Calculated properties

- c-BN: r2SCAN+rVV10 Hill shear modulus 403.9 GPa, Young's modulus (Voigt–Reuss–Hill average) 903.2 GPa, energy relative to the P-6m2 phase 25.19 meV/atom, Hill-averaged Poisson ratio 0.118, H_V (empirical estimate) 60.99 GPa; vs measured: shear modulus = 405 GPa (cubic, polycrystal, 298 K), Young's modulus = 890 GPa (cubic), Poisson's ratio = 0.15 (cubic), Vickers hardness = 5000 kgf/mm² (cubic, rounded value)
- AlCu (space group #123): PBEsol volume 13.1 Å³/atom; vs measured: AlCu (C2/m): volume = 14.03 Å³/atom (diffraction)
- MgCo₂₂C₆ (space group #225): PBE volume 9.5 Å³/atom
- BaCaZr₂O₆ (space group #123): SevenNet-l3i5 (machine-learned potential) formation energy from the elements -3.15 eV per atom
- La₂RuScO₆ (space group #123), under 3 GPa: PBE electronic DOS in a window of about ±0.2 eV centered on the Fermi energy 0.316 states/eV per atom, spin polarization ratio near the Fermi energy -27.25 %
- L12 LuAl3 (space group Pm-3m), +2% biaxial strain in the (001) plane, other dimensions held: PBE min. optical phonon freq. at Γ (imag. as negative) 158.1 1/cm
- α-LiAlO₂ (space group #166), +1.6% [1-100] uniaxial strain: HSE06@PBE theoretical minimum direct band gap 7.857 eV
- In₃GaN₃As (space group #156), -1% (11-20) biaxial strain: SevenNet-0 (machine-learned potential) (remark: doubtful: it relaxed to a cell whose proportions differ from the given one's by over 8%; without LO-TO splitting) highest-frequency Γ mode without LO–TO splitting 489 1/cm
- BaSrTiPbO₆ (space group #216): MACE-MPA-0 (machine-learned potential) Hill shear modulus 66.51 GPa, Young's modulus (Voigt–Reuss–Hill average) 171.3 GPa, C11 239.8 GPa, C12 82.22 GPa, C44 59.37 GPa
- TlGaTe₂ (space group #140), -4.5% [001] uniaxial strain: MACE-MPA-0 (machine-learned potential) volume 31.9 Å³/atom; vs measured: unstrained TlGaTe2 (I4/mcm): volume = 30.48 Å³/atom (diffraction)
- Pb4S3Se (space group Cmmm), -1.5% biaxial strain in the (001) plane: PET-OMat-S (machine-learned potential) volume 27.3 Å³/atom
- Ti₅CN₄ (space group #87): PBEsol total DOS at the Fermi energy 0.376 states/eV per atom
- cubic SrZrO3 (space group Pm-3m), +3% biaxial strain in the (111) plane: TPSS theoretical minimum direct band gap 3.360 eV
- Pb₂HfTiO₆ (space group #225), -2.25% (001) biaxial strain: vdW-DF theoretical bandgap 2.43 eV
- Ru₉Pt (space group #187), under 1.5 GPa: SevenNet-l3i5 (machine-learned potential) volume 14.1 Å³/atom
- MoSeS (space group P-6m2), +1.5% biaxial strain in the (0001) plane: PET-MAD-S 1.6+D3(BJ) (machine-learned potential) volume 19.7 Å³/atom
- ErCo2Ni3In (space group Pnma): PBE lattice constant a 8.165 Å, lattice parameter b 4.712 Å, c 10.37 Å
- Pb₃Zr₂O₇ (space group #139), under 6 GPa: PBEsol effective mass of electrons 0.39 m_e
- NaLiO8Cl2 (space group Amm2), +1.2% biaxial strain in the (100) plane: PET-OMat-S (machine-learned potential) volume 14.0 Å³/atom
- chalcopyrite AgGaSe2 (space group I-42d), +1.6% uniaxial strain along [100], other dimensions held: PBE+D3(BJ) theoretical bandgap 0.25 eV; vs measured: unstrained AgGaSe2 (chalcopyrite, I-42d): band gap = 1.8 eV (298 K, direct)
- MgZnSn2O6 (space group R3), +2% biaxial strain in the (0001) plane: HSE06@PBE theoretical bandgap 3.50 eV
- EuGe2-type CaSi₂: r2SCAN formation energy from the elements -0.41 eV per atom; vs measured: CaSi2 (C12, R-3m): formation enthalpy = -151 kJ/mol, or -0.522 eV/atom (298 K)
- ordered Sn₀.₂₅Si₀.₇₅O₂ (space group #12), -2% (010) biaxial strain: PBEsol min. optical phonon freq. at Γ (imag. as negative) 165.8 1/cm, mean electronic dielectric constant ε_∞ 3.733, long-wavelength index of refraction (isotropic average) 1.932
- BiPSe₄ (space group #63): r2SCAN harmonic average of the effective mass of holes over crystal directions 0.900 m_e
- Co₃Au₃InSn (space group #25): LDA net magnetic moment μ 0.55 μB per atom
- CuScAsCl (space group #160): PBE+D3(BJ) volume 22.1 Å³/atom
- Ga₂S₂Se (space group #164), under 2 GPa: PBE+D3(BJ) volume 21.6 Å³/atom
- Si₈C₇Ge (space group #6): vdW-DF-cx (remark: doubtful: it includes the strain energy of another functional's geometry) formation energy from the elements -0.01 eV per atom
- NbSiC₂ (space group #160), uniaxial strain ∥ [1-100]: +1.5%, transverse dimensions constant: PBEsol electronic DOS in a window of about ±0.2 eV centered on the Fermi energy 0.447 states/eV per atom, ⟨v_F⟩ 3.462 10⁵ m/s, strain energy 2.667 meV/atom, uniaxial stress (+ tensile, − compressive) 5.526 GPa
- WVS2Te2 (space group P3m1), on the lattice of WMoS2Te2: rVV10 net magnetic moment μ 0.13 μB per atom
- TiMo₃C₄ (space group #12): PBEsol formation energy from the elements -0.25 eV per atom
- Li3As (space group P63/mmc): rSCAN volume 16.0 Å³/atom; vs measured: volume = 16.27 Å³/atom (diffraction)